[r2SCAN+U] MnO4Sn (No. 109), (100) face: surface energy = 1.10 J/m2
[DFT (r2SCAN)] CoSi9 (No. 166): density = 2.83 g/cm³, cohesive energy = 4.71 eV/atom, states at Fermi level = 0.24 per eV per atom
[DFT (r2SCAN)] FK3O8Ta2Tc (No. 123): volume = 12.8 Å³/atom
[r2SCAN+rVV10] PRhS (No. 29): bulk modulus = 177 GPa
[DFT (r2SCAN)] As2Ba2Ni (No. 12): net magnetic moment = 0.00 μB/atom
[r2SCAN+U] CaO2V (No. 166): density = 4.40 g/cm³, energy above competing phases = 26 meV/atom
[DFT (r2SCAN)] MnN2Ti (No. 156): calculated band gap = 0.66 eV
[r2SCAN+rVV10] BiFeNi2 (No. 12): largest atomic moment = 3.17 μB, magnetisation = 0.74 T, size of the spin polarisation at Fermi level = 41 %, lead of parallel spins over the best other order = 16 meV per magnetic atom
[r2SCAN+U] sodium cuprate(III) (No. 227): volume = 9.9 Å³/atom; vs expt.: NaCuO2 (C2/m): volume 11.45 Å³/atom (diffraction)
[PBEsol with the coupling to phonons] BeMn3Nb2 (No. 166): Sommerfeld coefficient γ = 21.88 mJ/(mol K²)
[DFT (PBEsol)] BeFe2H2Hf2Si (No. 12): volume = 10.6 Å³/atom
[r2SCAN+rVV10] AuCu4O4P (No. 2): density = 7.53 g/cm³, energy above competing phases = 36 meV/atom, cohesive energy = 4.62 eV/atom, states at Fermi level = 0.10 per eV per atom
[DFT (r2SCAN)] Mo4Co4Si7 (I4/mmm): formation energy = -0.43 eV/atom
[r2SCAN+rVV10] O5Pb3Zr (No. 29): formation energy = -2.08 eV/atom
[r2SCAN+U] BCoO5Ru (No. 2): density = 5.41 g/cm³, energy above competing phases = 37 meV/atom
[r2SCAN+U] CuAuVO5 (Cmme): calculated least direct gap = 1.24 eV
[spin-polarised G0W0 from HSE06 (with r2SCAN+U's spin-orbit coupling added)] C2CuMnO6 (No. 14): splitting of the conduction edge between the spins by G0W0 from HSE06 with spin-orbit coupling = 0.00 eV, band gap by G0W0 from HSE06 with spin-orbit coupling = 4.48 eV, margin from the conduction edge up to the lowest empty d level by G0W0 from HSE06 with spin-orbit coupling = 0.00 eV
[a learned potential, on a structure that the potential relaxed and DFT didn't] B4CoV (No. 166): volume by a learned potential, on a structure that it relaxed and DFT didn't = 7.64 Å³ per atom, formation energy by a learned potential, on a structure that it relaxed and DFT didn't = -0.400 eV per atom, energy above rivals by a learned potential, on a structure that it relaxed and DFT didn't = 89 meV per atom
[DFT (r2SCAN)] AlMgO4Sc (No. 160): formation energy = -3.38 eV/atom
[r2SCAN+U] AgF6KNi (No. 216), (311) face (remark: may be polar): surface energy = 0.68 J/m2
[r2SCAN+rVV10] Mo3NiTe4 (No. 2): volume = 22.9 Å³/atom
[DFT (r2SCAN)] BaGaN2Ti5 (No. 63): volume = 18.9 Å³/atom
[r2SCAN+rVV10] FeInIrS5 (No. 2): volume = 17.9 Å³/atom
[DFT (r2SCAN)] SrRu2O4 (P42/mmc): density = 5.27 g/cm³, energy above competing phases = 182 meV/atom, cohesive energy = 5.22 eV/atom